DFT results

crystal & symmetry & system & measured & method & remark & result \\
\hline
Mn2Co3Al & Cmmm & - & - & r²SCAN+rVV10 & - & volume per atom 11.3 Å^3/atom \\
fluorite CaF₂ & - & - & band gap 12.0 eV & HSE & - & calculated band-gap energy 9.40 eV \\
Al₅P₄As & I4̄m2, tetragonal & -1.2% uniaxial strain along [100] & - & ωB97X & doubtful: the k-mesh, or the interpolation on it, may be too coarse & calculated lowest direct band-gap energy E_dir 7.753 eV \\
Mg₄MnSe₂Te₃ & Imm2, orthorhombic & - & - & HSE & not the ground state; without LO-TO splitting & highest optical phonon frequency at Γ 302 cm^-1 \\
Sb₃InSe₂S₂Te₂ & Cm, monoclinic & - & - & DFT-LDA & doubtful & electron effective mass m* 0.16 m0 \\
BN & F-43m & - & volume 5.91 Å³/atom (diffraction) & BLYP+D3(BJ) & - & volume per atom 6.0 Å^3/atom \\
Tl₂CdZnF₆ & P4/mmm, tetragonal & at 4 GPa & - & GGA-PBEsol & without LO-TO splitting & highest optical phonon frequency at Γ 538 cm^-1 \\
Au6TeSe6 & R-3m & - & - & SevenNet-l3i5 (machine-learned potential) & - & volume per atom 24.4 Å^3/atom \\